According to RPBE+D3, CdAsTe3 (C2/m) (remark: doubtful) has a N(E) within ~0.2 eV of E_F of 0.182 states/eV per atom.

At the PBEsol level, V2W3 (C2/m) (+1.2% uniaxial strain along [001]) (remark: doubtful) shows a strain energy of 1.268 meV atom⁻¹.

At the LDA level, 2H-tungsten diselenide shows a mean atomic volume of 19 Å^3/atom. In the lab, it shows a volume of 20.15 Å³/atom (diffraction).

At the PET-MAD-S 1.6 (machine-learned potential) level, anti-CdCl2-type cesium oxide (R3̄m) (-1.5% biaxial strain in the (0001) plane) (remark: doubtful: it relaxed to a cell whose proportions differ from the given one's by over 8%) shows a strain energy of 0.711 meV atom⁻¹ and a mean biaxial stress (tension positive) of -0.236 GPa.

According to PBE, SiSn (P3m1) (remark: doubtful: it includes the strain energy of another functional's geometry) has a formation enthalpy of 0.2 eV/atom.

According to PBE, the Ni-Cu-Sn compound Ni₃Cu₃Sn₂ (Pm) has a mean atomic volume of 14 Å^3/atom.

At the PBE level, NiAs-type molybdenum mononitride (P6₃/mmc) (+2.25% biaxial strain in the (10-10) plane) shows a theoretical band gap of 0.0 eV. Measurements on unstrained MoN (hexagonal, ordered, P63mc) find a band gap of 0 eV (a metal, no gap).

At the r²SCAN level, B7 C1 Cr1 Mn1 (Pm) shows a theoretical band gap of 0.0 eV.

At the PW91 level, the Hf-Cr-Fe compound HfCrFe₂ (P4/mmm) shows a mean atomic volume of 13 Å^3/atom.

According to r2SCAN+rVV10, BaPbTi₂O₆ (barium lead titanium oxide) (Fm3̄m) has a theoretical band gap of 2.2 eV.

According to rev-vdW-DF2, Al3B5As8 (Pm) (at 2 GPa) has a lattice constant a of 8.402 Å, a lattice constant b of 3.464 Å, a unit cell dimension c of 9.074 Å, a theoretical density of 4.622 g/cc, a mean distance to the closest neighbouring atom of 2.070 Å and a distance from boron to the closest atom in its first coordination shell of 1.722 Å.

According to PBEsol, Sc2InGa3N6 (Pm) (+2% biaxial strain in the (001) plane, other dimensions held) (remark: doubtful: the gap is so narrow that the bands may be inverted) has a directionally averaged hole effective mass (harmonic mean) of 0.534 m_0.

According to vdW-DF-C09, cubic barium titanate (Pm3̄m) (+0.5% uniaxial strain along [110]) has a mean atomic volume of 13 Å^3/atom. In the lab, unstrained BaTiO3 (Pm-3m) shows a volume of 12.86 Å³/atom (diffraction).

According to r²SCAN, ZnSc₂O₄ spinel has a formation enthalpy of -3.2 eV/atom.

According to WC, RuCoZr₂Si₈ (ruthenium cobalt zirconium silicide) (P2/m) (at 2.5 GPa) has a N(E) within ~0.4 eV of E_F of 0.347 states/eV per atom.

At the WC level, PtSi (platinum silicide) (P2₁3) shows a softest optical mode frequency at q = 0 (negative if unstable) of 48.43 cm⁻¹.

At the SevenNet-0 (machine-learned potential) level, BeZn₃S₄ (beryllium zinc sulfide) (P3m1) shows an incompressibility of 72 GPa.

According to PBE, Dy3Fe6Ga2 (Im-3m) has a mean atomic volume of 16 Å^3/atom.

According to GFN1-xTB (tight binding), HfNb₃S₈ (hafnium niobium sulfide) (P3̄m1) (remark: doubtful: it relaxed to a cell whose proportions differ from the given one's by over 8%) has a mean atomic volume of 17 Å^3/atom.

At the PBEsol level, Al1 As2 Ga2 Sb1 (Imm2) shows an electron effective mass m* of 0.04 m_0.

At the LDA level, Be2Cd4Se3Te3 (P3m1) shows a theoretical band gap of 0.3 eV.

According to MACE-MPA-0 (machine-learned potential), Mg7 S1 Se6 (Imm2) has an incompressibility of 50 GPa.

According to PBE, YRu₂Si₂ (yttrium ruthenium silicide) (I4/mmm) (remark: without LO-TO splitting) has a top zone-centre optical mode of 390 cm⁻¹.

At the PBEsol level, anatase titanium dioxide (I4₁/amd) shows a directionally averaged hole effective mass (harmonic mean) of 1.409 m_0. In the lab, TiO2 (I41/amd) shows a hole mass of 0.8 m_e (anatase, 298 K).